Calculated properties

Cs2O (P21/c) was studied in DFT (r2SCAN), where its net magnetic moment μ equals 0.00 Bohr magnetons per atom.

the rhodium vanadium oxide RhVO$_4$ (P-42$_1$m) was studied in r²SCAN+rVV10, where its net magnetic moment μ equals 0.00 Bohr magnetons per atom.

the zirconium niobium oxide ZrNb$_4$O$_8$ (P6$_3$/mmc) was studied in DFT (r2SCAN), where its net magnetic moment μ equals 0.00 Bohr magnetons per atom.

Within DFT (r2SCAN), the lanthanum chromium nitride La$_2$CrN$_3$ (Immm) is found to have a net magnetic moment μ of 0.00 Bohr magnetons per atom.

Within DFT (r2SCAN), intermetallic V$_2$FePt$_3$ (Cmmm) is found to have a net magnetic moment μ of 0.00 Bohr magnetons per atom.

Within DFT (r2SCAN), Mn$_5$B$_2$P (I4/mcm) is found to have a net magnetic moment μ of 1.31 Bohr magnetons per atom. In the lab, it shows a saturation moment per atom of 0.6675 μB (polycrystal, 5 K, SQUID magnetometry).

the nickel titanium sulfide NiTi$_2$S$_4$ (Fd-3m) was studied in DFT (PBEsol), where its net magnetic moment μ equals 0.00 Bohr magnetons per atom.

Within hybrid DFT (HSE06), SrMgGe (Pnma) is found to have a net magnetic moment μ of 0.00 Bohr magnetons per atom.

Within rev-vdW-DF2, the rubidium gold sulfide RbAuS (Cmcm) is found to have a net magnetic moment μ of 0.00 Bohr magnetons per atom.

the cadmium manganese oxide Cd$_3$Mn$_2$O$_5$ (R-3m) was studied in r²SCAN+U, where its net magnetic moment μ equals 0.00 Bohr magnetons per atom.

Within DFT (PBE), the manganese rhodium phosphide MnRhP (Pnma) is found to have a net magnetic moment μ of 1.02 Bohr magnetons per atom. In experiments on MnRhP (P-62m), the saturation moment per atom is 1 μB (4.2 K, magnetization).

Within DFT (r2SCAN), Hf4Ta2O13 (P-1) is found to have a net magnetic moment μ of 0.00 Bohr magnetons per atom.

the tungsten osmium aluminum silicide WOsAl$_2$Si$_2$ (P4/mmm) was studied in DFT (r2SCAN), where its net magnetic moment μ equals 0.00 Bohr magnetons per atom.

Within r²SCAN+rVV10, Y$_2$CSe (R-3m) is found to have a net magnetic moment μ of 0.00 Bohr magnetons per atom.

the lanthanum actinium molybdenum nitride LaAcMo$_2$N$_6$ (R3) was studied in r²SCAN+D4, where its net magnetic moment μ equals 0.00 Bohr magnetons per atom.

ErCr2B6 (Immm) was studied in DFT (PBE) (remark: 4f moments left out), where its net magnetic moment μ equals 0.00 Bohr magnetons per atom.

Within r²SCAN+rVV10, the thallium cadmium tin telluride Tl$_2$CdSnTe$_4$ (I-42m) is found to have a net magnetic moment μ of 0.00 Bohr magnetons per atom.

Within DFT (PBE), Ta2GaC MAX phase (P63/mmc) is found to have a net magnetic moment μ of 0.00 Bohr magnetons per atom.

Within DFT (r2SCAN), LiLaB2O5 (C2) is found to have a net magnetic moment μ of 0.00 Bohr magnetons per atom.

Within DFT (PBE), the hafnium tantalum oxide HfTa$_2$O$_7$ (Aem2) is found to have a net magnetic moment μ of 0.00 Bohr magnetons per atom.

Within DFT (r2SCAN), the lithium bismuth oxide LiBiO$_2$ (Ibam) is found to have a net magnetic moment μ of 0.00 Bohr magnetons per atom.

Within DFT (r2SCAN), intermetallic LiSr$_2$Mg (Fm-3m) is found to have a net magnetic moment μ of 0.00 Bohr magnetons per atom.

the iron niobium chloride FeNbCl$_6$ (C2) was studied in r²SCAN+U (remark: the magnetic order is undecided), where its net magnetic moment μ equals 0.00 Bohr magnetons per atom.

Within DFT (PBE), the cesium protactinium iodide CsPaI$_6$ (I4$_1$) is found to have a net magnetic moment μ of 0.00 Bohr magnetons per atom.

Within DFT (r2SCAN), the thulium copper silicide Tm$_5$CuSi$_2$ (Cmcm) (remark: 4f moments left out) is found to have a net magnetic moment μ of 0.00 Bohr magnetons per atom.

Heusler Co$_2$MnSi was studied in DFT (r2SCAN), where its net magnetic moment μ equals 1.25 Bohr magnetons per atom. Experimentally, it has a saturation moment per atom of 1.23 μB (L2_1 Heusler).

Within r²SCAN+rVV10, ordered B$_2$Te$_{0.5}$Se$_{2.5}$ (P1) is found to have a net magnetic moment μ of 0.00 Bohr magnetons per atom.

Within r²SCAN+rVV10, K$_3$Be$_2$P$_2$F (I4/mmm) is found to have a net magnetic moment μ of 0.00 Bohr magnetons per atom.

Tb$_2$Ti$_2$O$_5$S$_2$ (I4/mmm) was studied in DFT (PBE) (remark: 4f moments left out), where its net magnetic moment μ equals 0.00 Bohr magnetons per atom.

Within DFT (PBE), intermetallic Ti$_6$CoGa$_2$ (P-62m) is found to have a net magnetic moment μ of 0.00 Bohr magnetons per atom.

Within DFT (r2SCAN), intermetallic KHg$_2$ (P6/mmm) is found to have a net magnetic moment μ of 0.00 Bohr magnetons per atom.

Ga(OH)F2 (Cc) was studied in DFT (r2SCAN), where its net magnetic moment μ equals 0.00 Bohr magnetons per atom.